We ran rVV10 on an isolated sheet of monoclinic Hf2PtSe3Te3 (No. 8) (2-layer-thick film) and found that its cleavage energy is 0.43 J/m2.
When hexagonal As4Ca3P2Sr3 (No. 189) is calculated with hybrid DFT (HSE06), the computed largest energy gap near the Fermi level is 0.747 eV and the computed energy gap between occupied and unoccupied states is 0.747 eV.
When W4NiIr5Co6 (Pmm2) (middle pair) is calculated with hybrid DFT (HSE06) (remark: doubtful: it includes the strain energy of another functional's geometry), the defect–defect interaction energy (negative if attractive) is -0.016 eV.
We ran r2SCAN+D3(BJ) on substitutional vanadium on the S site in γ-CaO4S (No. 181) (1/6 substitution) and found that its substitution energy is 0.01 eV.
We ran hybrid DFT (HSE06) on tetragonal IrMn2PtSn2 (No. 115) and found that its density of states N(E) averaged over approximately E_F ± 0.4 eV is 0.479 states/eV per atom, its spin polarization near E_F is -17.61 %, its modulus of rigidity (Hill average) is 29.44 GPa, its VRH Young's modulus is 81.39 GPa, its highest spin moment of any atom is 4.408 μ_B and its Poisson's ratio (Voigt–Reuss–Hill average) is 0.382. In the lab, MnPt0.5Ir0.5Sn (alloy, cubic half-Heusler, F-43m) shows an ordered moment of 3.17 μB (for Mn, 2 K, powder neutron diffraction).
When orthorhombic Ge2PdY (No. 63) is calculated with DFT-PBEsol, the bulk modulus K is 104 GPa.
When orthorhombic Co2Ga8Mn (No. 65) is calculated with PET-OMat-S (machine-learned potential), the V/N is 16.4 Å^3/atom.
When neutral Hg on the Cd site (Hg_Cd) (site 3 of 6) in rhombohedral Cd6HgSe7 (No. 160) (42-site supercell, all Δμ = 0 relative to the elemental phases) is calculated with PBEsol+D3(BJ) (remark: doubtful: it includes the strain energy of another functional's geometry), the defect formation enthalpy ΔH_f is 0.58 eV.